Q: What does r2SCAN+rVV10 give for orthorhombic Sb2O3 [No. 56]?
A: The magnetic moment per atom is 0.00 Bohr magnetons per atom.

Task: estimate the r2SCAN result for tetragonal Li2MnOS [No. 123].
Answer: mass per unit volume 3.22 g/cm³, formation energy ΔEcp relative to the most competing phases 12 meV/atom and cohesive energy per atom 4.09 eV per atom

Task: estimate the evGW0 from PBE result for tetragonal KAgF2 [No. 141].
Answer: minimum direct band gap (evGW0) 5.20 eV

Q: What does r2SCAN give for tetragonal Li2MgCoN2 [No. 122]?
A: The magnetic moment per atom is 0.00 Bohr magnetons per atom.

In experiments on CrAsO4 (phase not stated), the formation enthalpy is -1062.1 kJ/mol (298.15 K).
Task: estimate the LDA result for tetragonal CrAsO4 [No. 109] (compare: structure).
Answer: DFT-LDA atomic volume 9.27 Å^3/atom, LDA-calculated formation enthalpy ΔHf at 0 K -1.807 eV per atom and largest magnetic moment on any atom from DFT-LDA 2.00 Bohr magnetons

Task: estimate the r2SCAN result for cubic MgCu4In [No. 216].
Answer: ΔHf -0.12 eV per atom

Task: estimate the r2SCAN+U result for orthorhombic V2TcO7 [No. 65].
Answer: average volume per atom 14.6 Å^3/atom

Task: estimate the r2SCAN result for KVTcO5 [C2/c].
Answer: average volume per atom 13.7 Å^3/atom

Q: What does r2SCAN give for RhP2 [Pnnm]?
A: The average volume per atom is 15.2 Å^3/atom.

Task: estimate the r2SCAN result for hexagonal LuGa3 [No. 194].
Answer: magnetic moment per atom 0.00 Bohr magnetons per atom

Measurements on NbI5 (phase not stated) find a band gap of 1.0 eV.
Q: What does HSE06 give for hexagonal NbI5 [No. 194]?
A: The calculated VBM–CBM gap is 1.78 eV.

Q: What does HSEsol give for sulvanite Cu3NbTe4 [P-43m]?
A: The calculated VBM–CBM gap is 1.56 eV.

Task: estimate the the Bethe-Salpeter equation (on r2SCAN's bands) result for monoclinic Na5VO4F2 [No. 4].
Answer: S1 exciton binding energy (BSE) 3.538 eV, splitting between the lowest singlet and the lowest bright exciton 397 meV, energy difference ΔE between the first non-dark singlet state and the lowest singlet state 397 meV, total oscillator strength of the lowest bright exciton 0.12 per nm³, first bright exciton's oscillator strength in its most strongly absorbed polarisation 0.3 per nm³ and singlet–triplet exchange splitting of the lowest exciton 423.2 meV

Task: estimate the r2SCAN result for tetragonal Ru2FeGa [No. 123].
Answer: mass per unit volume 10.34 g/cm³, cohesive energy per atom 5.22 eV per atom and density of states at the Fermi level 0.772 per eV per atom

Task: estimate the r2SCAN+rVV10 result for Au2O(CO3) [P-1].
Answer: average volume per atom 13.7 Å^3/atom

Task: estimate the r2SCAN+rVV10 result for Na2ZrGeSe4 [P2/c].
Answer: magnetic moment per atom 0.00 Bohr magnetons per atom

Task: estimate the r2SCAN result for orthorhombic ScWN3 [No. 33].
Answer: ΔHf -1.10 eV per atom

Task: estimate the r2SCAN+rVV10 result for tetragonal BaZn2As2 [No. 123].
Answer: magnetic moment per atom 0.00 Bohr magnetons per atom

In experiments on ScF3 (Pm-3m), the volume is 16.15 Å³/atom (300 K, diffraction) and the formation enthalpy is -1629.2 kJ/mol, or -4.2214 eV/atom (298 K).
Task: estimate the PBEsol result for cubic ScF3 (compare: structure).
Answer: volume V from the PBE functional revised for solids (PBEsol) 16.25 Å^3/atom and PBEsol formation enthalpy ΔHf at 0 K -3.971 eV per atom

Q: What does r2SCAN+U give for tetragonal PbVO3?
A: The ΔHf is -2.06 eV per atom.

Q: What does r2SCAN give for K2InAlSe4 [I-4]?
A: The ΔHf is -1.19 eV per atom.

Q: What does r2SCAN+rVV10 give for tetragonal BiTeI [No. 131]?
A: The average volume per atom is 39.1 Å^3/atom.

Task: estimate the r2SCAN result for C15 HfCo2 [Fd-3m].
Answer: maximum local magnetic moment 1.34 Bohr magnetons, magnetisation μ0M 0.58 T, spin polarization ratio at the Fermi energy (absolute value) 8 % and energy of the lowest non-ferromagnetic order relative to the ferromagnetic state 70 meV per magnetic atom

Q: What does PBE give for PdPt4Ga2Al [Pbam]?
A: The calculated VBM–CBM gap is 0.00 eV.